DFT (PBEsol) predicts that In<sub>2</sub>BrI (space group C2/m) has an average nearest-neighbor distance around Br (CN = 5) of 3.183 Å. DFT (PBE) gives a MgHgSeTe(11-20) slab (space group R3m) (6.7 Å slab) an ionization potential (IP) of 5.29 eV. r2SCAN meta-GGA gives LuRu<sub>3</sub>B<sub>2</sub> (space group P6/mmm) a volume of 12.9 Å³/atom. Measurements on it find a volume of 12.88 Å³/atom (diffraction). DFT (PBEsol) predicts that S on the N site in TiN (space group I4/mmm) (doped at 1 in 16, biaxially strained by +0.75% in the (001) plane) has a density of states within about 0.4 eV of the Fermi energy of 0.406 states/eV per atom. DFT (PBE) predicts that chalcopyrite CdGeAs<sub>2</sub> (space group I-42d) has a volume of 26.2 Å³/atom. DFT (PBEsol) predicts that a neutral vacant Sb site in In<sub>2</sub>PSb (space group R3m) (28-atom supercell) has an average nearest-neighbor outward relaxation at the defect site of -0.324 Å and a max. displacement of host atoms of 0.652 Å. DFT-LDA predicts that a neutral Li vacancy in Li2HfF6 (space group P-31m) (27-atom cell) has a calculated maximum bandgap in the neighbourhood of the Fermi energy of 7.334 eV and a calculated E<sub>gap</sub> (HOMO-LUMO) of 0.000 eV. DFT-LDA predicts that a HfGe<sub>2</sub>(001) slab (space group Cmcm) (7.4 Å slab) has a surface energy per unit area of 1.46 J/m^2. PBE+D3(BJ) predicts that a 2D sheet of FeTaSe<sub>4</sub> (space group Cm) (1 ML) has a formation energy per atom of -0.46 eV/atom. r2SCAN meta-GGA predicts that Sb on the Pb site in altaite (PbTe) (doped with 25% antimony) (remark: doubtful) has a total magnetic moment per cell of 0.156 μ_B and a largest on-site spin moment of 0.058 μ_B. PBE0@PBE predicts that a 2D sheet of In<sub>2</sub>TeSe (space group R3m) (1 ML) (remark: doubtful) has an electron affinity χ of 3.88 eV. DFT (PBEsol) gives a neutral Pt-on-Ag antisite in Sr2PtAgAs2 (space group P-6m2) (24-atom cell) (remark: doubtful: the average over energy may be far from the value at the Fermi level itself, and can even change the other way) a density of states within about 0.4 eV of the Fermi energy of 0.389 states/eV per atom. PW91 predicts that Al<sub>3</sub>GaO<sub>6</sub> (space group Pm) (remark: doubtful: it includes the strain energy of another functional's geometry) has an enthalpy of mixing ΔH<sub>mix</sub> from the R3m end members Al<sub>2</sub>O<sub>3</sub> and Ga<sub>2</sub>O<sub>3</sub> of -22.77 meV per atom. r2SCAN meta-GGA predicts that a neutral vacant Ta site (site 1 of 3) in Ta<sub>2</sub>NbC<sub>3</sub> (space group P-6m2) (vs. pure elements, 36 atoms/cell) (remark: doubtful) has a formation energy E<sub>f</sub> of 4.15 eV. DFT (PBEsol) gives CoNiGeSi (space group Pmc2<sub>1</sub>) a cell length a of 3.246 Å, a b of 5.779 Å, a lattice parameter c of 5.226 Å, a crystal density of 7.395 g/cm3, an average nearest-neighbor distance of 2.280 Å and a shortest interatomic distance d<sub>min</sub> of 2.247 Å. PET-OMat-S (machine-learned potential) predicts that a 2D sheet of Pt<sub>2</sub>Se<sub>3</sub>S (remark: doubtful: the cell and its end members may not have kept one structure) has an enthalpy of mixing from the two-dimensional end members PtS<sub>2</sub> and PtSe<sub>2</sub> of the same structure type of 10.59 meV per atom. DFT (PBE) gives Si (space group P-1) a calculated maximum bandgap in the neighbourhood of the Fermi energy of 0.257 eV and a calculated E<sub>gap</sub> (HOMO-LUMO) of 0.257 eV. Measurements on Si (α) find a band gap of 1.1 eV. DFT (PBEsol) predicts that WMoIn<sub>2</sub>As<sub>2</sub> (space group C2/m) has a cell length a of 9.858 Å, a b of 3.332 Å, a lattice parameter c of 6.770 Å, a crystal density of 10.45 g/cm3, an average nearest-neighbor distance of 2.715 Å and a ∠(a, c) of the conventional cell of 109.5 deg. HSE06@PBE gives a trigonal K<sub>2</sub>GeF<sub>6</sub>(10-10) slab (19.5 Å slab) a calculated band gap of 8.34 eV. PBE+D3(BJ) predicts that the (0001) surface of alpha-quartz SiO2 (space group P3221) (12.7 Å film) has an electron affinity χ of 4.12 eV. Experiment gives SiO2 (amorphous) an electron affinity of 0.9 eV (300 K, approximate). HSE06 hybrid DFT predicts that a Zn<sub>2</sub>SeTe(11-20) slab (space group P3m1) (8.3 Å slab) has an electron affinity χ of 3.13 eV. PBE+D3(BJ) predicts that a 2D sheet of WMoS<sub>2</sub>Te<sub>2</sub> (space group Cm) (1 ML) has a calculated direct band gap of 1.490 eV. r2SCAN meta-GGA gives SnSi3C2Ge2 (space group P3m1) a density of states within about 0.4 eV of the Fermi energy of 0.092 states/eV per atom. PET-OMat-S (machine-learned potential) gives SiGe<sub>5</sub>C<sub>2</sub> (space group P-42m) a S-wave velocity of the polycrystalline material of 3.416 km s⁻¹ and an elastic Debye temperature θ<sub>D</sub> of 438.4 K. PW91 predicts that a CuAl<sub>5</sub>(001) slab (space group P2/m) (6.7 Å slab) has an electron work function of 3.89 eV. HSE06@PBE gives a 2D sheet of In<sub>2</sub>O<sub>2</sub>ClBr (space group Pmm2) (2-layer-thick film) a calculated direct band gap of 3.231 eV. r2SCAN meta-GGA gives N on the O site (site 5 of 5) in Ag<sub>2</sub>Nb<sub>4</sub>O<sub>11</sub> (space group R3c) (substituted fraction x = 1/22) a calculated maximum bandgap in the neighbourhood of the Fermi energy of 1.827 eV and a calculated E<sub>gap</sub> (HOMO-LUMO) of 0.603 eV. When undoped Ag2Nb4O11 (R3c) is measured, the band gap is 3.1 eV. r2SCAN meta-GGA gives a neutral vacant O site (3-fold site) in NaTiO<sub>2</sub> (space group R3m) (28-atom supercell) a density of states within about 0.4 eV of the Fermi energy of 0.455 states/eV per atom. DFT (PBEsol) predicts that S substituting for B in RhB (space group P63/mmc) (1 in 16) (remark: doubtful) has a substitution energy of 2.80 eV. r2SCAN meta-GGA gives a wurtzite GaSb(11-20) slab (space group P6<sub>3</sub>mc) (10.7 Å slab) a surface energy per unit area of 0.49 J/m^2. r2SCAN+D3(BJ) predicts that a 2D sheet of SnO<sub>2</sub> (space group P6<sub>3</sub>mc) (2-layer-thick film) has a cleavage energy E<sub>cl</sub> of 0.41 J/m^2. DFT (PBEsol) predicts that a Hg<sub>3</sub>S<sub>2</sub>Se(010) slab (space group Cm) (12.6 Å slab) has an average nearest-neighbor distance of 2.512 Å, a slab thickness d between the centres of the outermost atoms of 11.12 Å and a shortest interatomic distance d<sub>min</sub> of 2.475 Å.